[MACE-MPA-0+D3(BJ) (machine-learned potential)] HgBrI (No. 36), under 1 GPa: atomic volume = 32.6 Å³/atom
[DFT-PBEsol] CuHfZr (No. 107): atomic volume = 18.4 Å³/atom
[rVV10] C4HN5 (No. 14): atomic volume = 12.2 Å³/atom [measured: volume 12.52 Å³/atom (110 K, diffraction)]
[DFT-r2SCAN] Al2GaN2As (No. 156): atomic volume = 13.9 Å³/atom
[r2SCAN+D3(BJ)] NbHf2Te6 (No. 12): atomic volume = 29.9 Å³/atom
[GFN1-xTB (tight binding)] RuNb7 (No. 229), +1.5% strain applied along the [001] axis: atomic volume = 18.2 Å³/atom
[DFT-r2SCAN] Np2Te5 (P42/nmc): atomic volume = 30.1 Å³/atom
[SevenNet-l3i5 (machine-learned potential)] AlCr6P (No. 200): atomic volume = 11.6 Å³/atom
[DFT-r2SCAN] InAuS2 (No. 84), (001) in-plane biaxial strain of -0.5% (remark: doubtful: it relaxed to a cell whose proportions differ from the given one's by over 8%): atomic volume = 29.5 Å³/atom
[DFT-PBEsol] Fe2CoIrSc4 (No. 166): atomic volume = 14.9 Å³/atom
[DFT-r2SCAN] Lu2GeSe (R-3m): atomic volume = 23.3 Å³/atom
[DFT (LDA)] CF4 phase II, under 6 GPa: atomic volume = 9.1 Å³/atom [measured: CF4 (C2/c) at ambient pressure: volume 13.28 Å³/atom (diffraction)]
[r2SCAN+SOC] blue gold (In2Au), +0.75% strain applied along the [111] axis: atomic volume = 23.5 Å³/atom [measured: unstrained In2Au (Fm-3m): volume 22.91 Å³/atom (diffraction)]
[SevenNet-l3i5 (machine-learned potential)] AlPt2Cd (No. 123): atomic volume = 16.1 Å³/atom
[DFT-r2SCAN] GeSnTe2 (P4/mmm): atomic volume = 29.5 Å³/atom
[rVV10] SiS (No. 36), +0.75% strain applied along the [100] axis: atomic volume = 22.4 Å³/atom
[DFT-PBEsol] KAsO3 (No. 71): atomic volume = 18.5 Å³/atom [measured: KAsO3 (P21/c): volume 17.39 Å³/atom (300 K, diffraction)]
[PET-MAD-S 1.6 (machine-learned potential)] Cd4PbS5 (No. 139): atomic volume = 21.5 Å³/atom
[PBEsol+D3] Ag3Na2RbP2 (No. 166): atomic volume = 22.5 Å³/atom
[DFT (LDA)] Fe2CoSi (No. 225): atomic volume = 10.2 Å³/atom
[MACE-MPA-0 (machine-learned potential)] B1 HfN, +2.4% strain applied along the [111] axis: atomic volume = 11.7 Å³/atom [measured: unstrained HfN (Fm-3m): volume 11.53 Å³/atom (diffraction)]
[r2SCAN+rVV10] PoSe2 (No. 166), +3% strain applied along the [1-100] axis: atomic volume = 29.8 Å³/atom
[DFT-PBEsol] Al2RuTi (No. 216), (111) in-plane biaxial strain of +2.25%: atomic volume = 14.6 Å³/atom
[r2SCAN+D3(BJ)] Sn3HfSSe7 (No. 156): atomic volume = 25.6 Å³/atom